First-principles data

At the PBE+D3(BJ) level, ReMo3S5Se3 in No. 156 (+3% uniaxial strain along [1-100]) shows a volume per atom of 19 Å3/atom.
At the DFT-r2SCAN level, GaAlN2 in R3m shows a volume per atom of 12 Å3/atom.
According to DFT-PBE, Fe4Pd intermetallic in No. 166 has a volume per atom of 13 Å3/atom.
At the DFT-PBEsol level, rock-salt PbTe in Fm-3m (+0.5% biaxial strain in the (001) plane) shows a volume per atom of 34 Å3/atom. Measurements on unstrained PbTe (Fm-3m) find a volume of 29.18 Å³/atom (diffraction).
At the SevenNet-0 (machine-learned potential) level, B2 AgMg shows a volume per atom of 19 Å3/atom. When AgMg (Pm-3m) is measured, the volume is 17.64 Å³/atom (diffraction).
According to revPBE, Zr3Cu intermetallic in No. 221 (-1% uniaxial strain along [111]) has a volume per atom of 20 Å3/atom.
At the DFT-PBE level, WNbO4 (tungsten niobium oxide) in No. 65 shows a volume per atom of 12 Å3/atom.
According to DFT-PBE, Na2Hf2O5 (sodium hafnium oxide) in No. 123 has a volume per atom of 14 Å3/atom.
According to DFT-PBEsol, Pd2GeSi in No. 11 (+0.75% biaxial strain in the (010) plane) has a volume per atom of 15 Å3/atom.
According to r²SCAN+D3(BJ)-ATM+SOC, HgCdTe2 in R3m has a volume per atom of 35 Å3/atom.
According to DFT-PBEsol, Sc3AlN4 (scandium aluminum nitride) in No. 166 has a volume per atom of 10 Å3/atom.
According to DFT-r2SCAN, PbAl2ZrO6 (lead aluminum zirconium oxide) in No. 155 has a volume per atom of 10 Å3/atom.
At the DFT-PBE level, GaAlSb2 in P3m1 shows a volume per atom of 30 Å3/atom.
At the DFT-PBE level, TaNbC2 (tantalum niobium carbide) in No. 51 shows a volume per atom of 11 Å3/atom.
According to DFT-PBEsol, Ca2AsBr in P-6m2 has a volume per atom of 32 Å3/atom.
At the PET-OMat-S (machine-learned potential) level, Al2Hf4CN in No. 164 shows a volume per atom of 16 Å3/atom.